Calculated properties

At the r²SCAN level, LiTi2Ga (space group Fm-3m, no. 225) shows a total magnetic moment per atom of 0.00 μ_B/atom.
At the r²SCAN level, Na3N (space group P6/mmm) shows a total magnetic moment per atom of 0.00 μ_B/atom.
At the the Bethe-Salpeter equation (on r²SCAN's bands) level, RbBaTeCl (space group R3m) shows a S_1 exciton binding energy (BSE) of 0.469 eV, a first bright exciton energy above S_1 of 2 meV, a total oscillator strength density of the lowest-lying bright exciton of 0.11 per nm³, a f_osc (first bright exciton, optimal polarization) of 0.2 per nm³ and a ΔE_ST of 40.2 meV.
According to r²SCAN+rVV10, metacinnabar (mercury sulfide) has a mass density of 7.54 g/cm^3, a ΔE vs. competing phases of 42 meV/atom and an atomization energy per atom of 2.11 eV per atom. In the lab, it shows a density of 7.73 g/cm³ (cubic, black, 293 K) and a cohesive energy of 2.06 eV per atom (four-coordinate structure).
According to HSE06+D3, SnAsI (space group R3m, no. 160) has a theoretical electronic band gap of 1.19 eV.
According to an optimally tuned hybrid with spin-orbit coupling, MgTeSe (space group P213) has a theoretical electronic band gap of 2.40 eV.
At the r²SCAN, from the optical spectrum level, Lu2Ni3B6 (space group Cmmm) shows a plasma frequency of the Drude term of 3.42 eV.
At the r²SCAN level, La2Cd3Sn3O12 (space group P1, no. 1) shows a total magnetic moment per atom of 0.00 μ_B/atom.
At the r²SCAN+rVV10 level, AgNbCl6 (space group C2, no. 5) shows a mass density of 3.31 g/cm^3, a ΔE vs. competing phases of 32 meV/atom and an atomization energy per atom of 3.55 eV per atom.
According to r²SCAN, BaSrNH (space group P3m1, no. 156) has an electronic dielectric permittivity ε_el (r2SCAN meta-GGA) of 5.73.
According to r²SCAN, Rh2ZnH2 (space group I4/mmm, no. 139) has an atomic volume of 9.4 Å^3/atom.
At the r²SCAN+rVV10 level, LiSrP (space group P4/nmm, no. 129) shows a theoretical Kane energy parameter of the lowest vertical band-to-band transition of 3.50 eV.
According to r²SCAN+D4, Nb2Mo2O11 (space group C2/m, no. 12) has an atomic volume of 13.2 Å^3/atom.
At the vdW-DF3-opt2 level, BiCdO2I (space group Cmc2_1, no. 36) shows an atomic volume of 22.8 Å^3/atom.
According to r²SCAN, SrCaLaH7 (space group P3m1) has a mass density of 3.39 g/cm^3, a ΔE vs. competing phases of 22 meV/atom and an atomization energy per atom of 3.07 eV per atom.
At the HSE level, HfTiCl4 (space group Pmmn) shows a theoretical smallest valence-to-conduction band separation at the same k-point of 1.36 eV.
According to r²SCAN, LiNbO3-type MgTiO3 (space group R3c) has a hydrostatic piezoelectric coefficient d_h of 6.7 pC/N, a minimum principal piezoelectric strain coefficient for a field along the polar axis of -0.4 pC/N, a maximum shear piezoelectric coefficient of 37.4 pC/N and a highest piezoelectric coupling k² for thickness-shear vibration of 27.2 %.
At the r²SCAN level, Ca2PCl (space group R-3m, no. 166) shows a theoretical electronic band gap of 1.82 eV.
At the r²SCAN level, SmAgS2 (space group R-3m, no. 166) shows an electronic dielectric permittivity ε_el (r2SCAN meta-GGA) of 7.22.
At the HSE level, CsAu(IO3)4 (space group P1) shows a theoretical smallest valence-to-conduction band separation at the same k-point of 3.56 eV. Experimentally, CsAu(IO3)4 (C2) has a band gap of 2.6 eV.
According to an independent-particle absorption spectrum (r²SCAN, shifted to HSE06's gap), Na2C2 (space group I41/acd) has a double refraction for 589 nm light of 0.116, a n at 589 nm of 1.66 and a theoretical absorption onset relative to the band gap of 0.49 eV.
According to r²SCAN, LaPd3S4 (space group Pm-3n, no. 223) has a total magnetic moment per atom of 0.00 μ_B/atom.
According to HSE, KCuO (space group I4/mmm) (remark: without LO-TO splitting) has a maximum zone-center phonon frequency (no LO-TO splitting) of 598 cm⁻¹.
According to r²SCAN+rVV10 with independent particles and HSE06's gap, at 589 nm, rubidium tetrachloroplatinate (space group P4/mmm, no. 123) has a refractive-index anisotropy Δn at 589 nm (when below the direct energy gap) of 0.153 and a refractive index at 589 nm (for photon energies below the direct gap) of 1.74.
At the r²SCAN level, Pd2In3 (space group P-3m1, no. 164) shows a total magnetic moment per atom of 0.00 μ_B/atom.
At the r²SCAN level, CuMgF5 (space group C2/c) shows a theoretical Kane energy parameter of the lowest vertical band-to-band transition of 0.00 eV.
According to r²SCAN+rVV10, PbSb2Te4 (space group R-3m, no. 166) has a static k value of 156.9.
According to r²SCAN, La2Mg2BeSi3 (space group Amm2, no. 38) has an atomic volume of 21.2 Å^3/atom.
At the r²SCAN level, SrSn4 (space group Cmcm) shows a theoretical electronic band gap of 0.00 eV. As measured, SrSn4 (Cmcm) has a band gap of 0 eV (a metal, no gap).
At the GGA-PBEsol level, Sr4As2O (space group I4/mmm, no. 139) shows an optical dielectric constant of 8.07, a wavenumber of the lowest optical phonon at the Γ point of 23 cm⁻¹, a highest zone-centre phonon wavenumber with the longitudinal-optical (LO) correction of 387 cm⁻¹ and an average frequency of the IR-active modes of 26 cm⁻¹.
According to isotropic Eliashberg theory in PBEsol, LiPdBi (space group F-43m) has a superconducting transition temperature from isotropic Eliashberg theory of 0.9 K.
At the GGA-PBEsol level, Rh4As (space group Cmmm, no. 65) (compare: mixture) shows a volume calculated with the PBEsol functional of 14.63 Å^3/atom, a formation energy calculated with the PBEsol functional of -0.084 eV per atom and a maximum atomic moment m_max at the PBEsol level of 0.00 Bohr magnetons.